Computed values

Formula	Space group	System	Method	Remark	Result	measured
Nb2WTiO8	Cmmm	(100) surface, 6.8 Å film	HSEsol	-	density of states within about 0.2 eV of the Fermi level 0.243 states/eV per atom	-
B1 C1 Li1	P-6m2, No. 187	-	GAM	-	elastic constant C33 200.8 GPa; elastic constant C44 35.98 GPa; Poisson's ratio (Hill average) 0.184	-
Ta2Ru	P4/mmm	(110) surface, 6.7 Å film	HSE06	-	calculated band gap 0.0 eV	-
Cl5 Cs1 Pb2	Immm, No. 71	-	r2SCAN	-	lattice constant a 4.366 Å; lattice constant b 7.432 Å; lattice constant c 15.44 Å	-
Al1 W1	Fd-3m, No. 227	(110) face, 8.8 Å slab	PBEsol	-	density of states within about 0.2 eV of the Fermi level 0.591 states/eV per atom	-
Hf1 O2	P42/nmc, No. 137	W(Hf), substitution level 1/16	HSE06	-	calculated widest gap near the Fermi level 3.143 eV; calculated gap between filled and empty levels 3.143 eV; net spin moment of the cell 2 μB	Hf1 O2 (phase not stated): band gap = 6.0 eV (gate oxide)
Sb3 Se4	-	Va(Sb)^{×} (site 1 of 2) in a sheet, 28-atom simulation cell	PBEsol	-	height between the outermost atoms 9.971 Å; mean outward shift of the defect site's first shell of neighbours 0.058 Å; largest shift of a host atom 0.259 Å	-
Ir4 Nb5 Pd1	P4/mmm, No. 123	(101) face, 5.6 Å slab	HSE06	-	calculated band gap 0.0 eV	-
Li2CeN2	P-3m1	(10-11) surface, 10.7 Å film	PBEsol	-	calculated smallest direct gap 1.339 eV	-
VMoC	P3m1	-	vdW-DF	-	density of states within about 0.4 eV of the Fermi level 0.509 states/eV per atom	-
Ca2SnO4	Imma	Bi substituting for Sn, 1 in 4	SevenNet-0 (machine-learned potential)	-	substitution energy 2.2 eV	-
Cr4AgZnTe2Se6	R3m	-	PBEsol	-	magnetic moment 0.8 μB/atom	-
Ag1 Sr2	C2/m, No. 12	Ba(Sr) (3-fold site), substitution level 1/24	r²SCAN+SOC	doubtful: it includes the strain energy of another functional's geometry	substitution energy 0.1 eV	-
Ca1 Y3	-	(0001)-oriented slab, approximately 11 Å in thickness, {0001}-oriented in the parent hexagonal frame, magnesium in place of the outermost calcium	LDA+SOC	-	work function 3.4 eV	-
C8 Si5 W3	Pm, No. 6	Ge(C) (site 7 of 8), substitution level 1/16	HSE06	-	density of states within about 0.4 eV of the Fermi level 0.212 states/eV per atom	-
LiInSi2O6 pyroxene	-	-	PBEsol	-	lattice constant a 9.815 Å; lattice constant b 9.121 Å; lattice constant c 5.410 Å	a = 9.807, b = 9.055, c = 5.383 Å (powder, 295 K, X-ray diffraction, on the paper's own axes)
Ag3 In9 Ni2 Pd1	P3m1, No. 156	Zn(Ag) (site 3 of 3), substitution level 1/9	r2SCAN	-	lattice constant a 4.614 Å; lattice constant c 16.54 Å; mean distance from the doped site to its 11 nearest neighbours 2.899 Å; change in volume per atom -0.135 %	-
Nb1 Pt1 S1 Se1 Te2	-	ultrathin sheet	WC	-	density of states within about 0.4 eV of the Fermi level 0.515 states/eV per atom	-
O4 Ti1 Zr1	P-421m, No. 113	(100) face, 9.4 Å slab	LDA	-	ionization potential 7.7 eV	-
Pd13 W3	Amm2, No. 38	Hf(W) (next to 11 Pd and 1 W), substitution level 1/6	PBEsol	-	substitution energy -2.6 eV	-
Au1 Pt2 Te3	P-3m1, No. 164	(0001) face, 5.1 Å slab	optB88-vdW	-	density of states within about 0.2 eV of the Fermi level 0.328 states/eV per atom	-
Cu2B2SSe3	C2	P substituting for S, 1 in 4	LDA	-	calculated widest gap near the Fermi level 1.256 eV; calculated gap between filled and empty levels 0.000 eV	-
Sr4Zn3F14	P-62m	-	sX-LDA	-	calculated widest gap near the Fermi level 7.957 eV; calculated gap between filled and empty levels 7.957 eV	-
M-type LuTaO4	C2/c, No. 15	Li(Ta), substitution level 1/4	r²SCAN+rVV10	-	net spin moment of the cell 4 μB; largest spin moment on one atom 0.769 μB	-